Sb2N5F11 (C2/c): calculated and measured properties

Volume
- calculated, r²SCAN+rVV10: 14.01 Å³/atom
- lab: 15.47 Å³/atom (diffraction)